DFT results

monoclinic SrZnIrO5 (C2/c) / r2SCAN / volume 13.1 Å³ per atom
Sc3Ir (Pnma) / r2SCAN / volume 21.4 Å³ per atom
monoclinic Tl2CuUBr8 (P2/m) / r2SCAN+U / volume 37.3 Å³ per atom
trigonal AuGeTe (P3m1) / r2SCAN / volume 22.7 Å³ per atom
Cs2Ac2Ti3O10 (I4/mmm) / r2SCAN / volume 14.9 Å³ per atom
tetragonal Au2RhIn (P4/mmm) / r2SCAN / volume 17.0 Å³ per atom
monoclinic Rb6Br5F (C2/m) / r2SCAN+rVV10 / volume 36.6 Å³ per atom
monoclinic K5CmO5 (C2/m) / r2SCAN / volume 19.1 Å³ per atom
cubic Ca2PdPtH6 (Fm-3m) / r2SCAN / volume 10.2 Å³ per atom
tetragonal CsK2Ag2Cl7 (I4/mmm) / r2SCAN+rVV10 / volume 27.2 Å³ per atom
monoclinic C8H6Br2HgN4 (P2_1/c) / r2SCAN+rVV10 / volume 12.8 Å³ per atom; vs expt.: volume = 13.53 Å³/atom (296 K, diffraction)
rhombohedral CaAl3(BO3)4 (R32) / r2SCAN / volume 9.1 Å³ per atom
monoclinic CsBePaS4 (P2_1/m) / r2SCAN+rVV10 / volume 24.5 Å³ per atom
La2Pd5 (Cccm) / r2SCAN / volume 20.0 Å³ per atom
monoclinic Rb3InSe3 (C2/m) / r2SCAN+rVV10 / volume 37.0 Å³ per atom
tetragonal Ti2RuPd (P4/mmm) / r2SCAN / volume 15.0 Å³ per atom